Calculations on Na2CdSi (#216) with GGA-PBE yield a longitudinal speed of sound in a polycrystal of 3.786 km/s, a transverse speed of sound in a polycrystal of 2.012 km/s and an elastic Debye temperature of 242.1 K.
Calculations on an ultrathin sheet of In3GaS4 with MS2 (remark: doubtful) yield an electron affinity of 4.37 eV.
Calculations on Fe2Ru2Ni (#107) with GGA-PBEsol yield a net moment of 0.95 μB per atom.
With GFN1-xTB (tight binding), we obtain for Ga4As3Sb (Pmm2) a volume of 25.2 Å³ per atom.
With GGA-PBE, we obtain for WReO6 (#123) (12 GPa) a density of states within about 0.2 eV of the Fermi level of 0.162 states/eV per atom.
With GGA-PBEsol, we obtain for HfZr2RuN2 (#38) a volume of 14.3 Å³ per atom.
With GW (G0W0@PBEsol), we obtain for hexagonal MoTe2 a calculated band gap of 1.03 eV. In experiments on MoTe2 (P63/mmc), the band gap is 0.94 eV (room-temperature photoluminescence).
Calculations on Ti4WC5 (#166) (+2% [0001] uniaxial strain) with revPBE yield a calculated band gap of 0.00 eV.